DFT results

With r²SCAN+U, we obtain for Sr₂Pb₂CuFeO₆ [Pnc2, orthorhombic] a volume per atom of 15.5 Å³ per atom. Measurements on Sr2Pb2CuFeO6 (Pnc2) find a volume of 15.34 Å³/atom (diffraction). With DFT-r2SCAN, we obtain for SrNiH3 [Pm-3m] a volume per atom of 9.8 Å³ per atom. Calculations on Mn₅Ti(PO₄)₆ [P1, triclinic] with r²SCAN+U yield a volume per atom of 12.2 Å³ per atom. Calculations on Lu₂Rh₃Al₉ [Cmcm, orthorhombic] with DFT-r2SCAN yield a volume per atom of 16.2 Å³ per atom. Calculations on (N₂H₆)(AsF₃)F₂ [Pnn2, orthorhombic] with DFT-r2SCAN yield a volume per atom of 9.6 Å³ per atom. With DFT-r2SCAN, we obtain for Cu₄ZnAl [P3m1, trigonal] a volume per atom of 12.2 Å³ per atom. Calculations on V₃Ru₄Si [R-3m, rhombohedral] with DFT-r2SCAN yield a volume per atom of 13.1 Å³ per atom. Calculations on Mg₃WN₄ [I4/mmm, tetragonal] with DFT-r2SCAN yield a volume per atom of 9.9 Å³ per atom. Calculations on sigma-nickel pyrophosphate with r²SCAN+U yield a volume per atom of 10.4 Å³ per atom. When it is measured, the volume is 10.71 Å³/atom (diffraction). With vdW-DF-cx, we obtain for Sr₂AuSb [Fm-3m, cubic] a volume per atom of 29.4 Å³ per atom. With DFT-r2SCAN, we obtain for CoPt₄ [I4/mmm, tetragonal] a volume per atom of 14.5 Å³ per atom. With OFR2, we obtain for MnFe₂Co₃ [P4/mmm, tetragonal] a volume per atom of 11.3 Å³ per atom.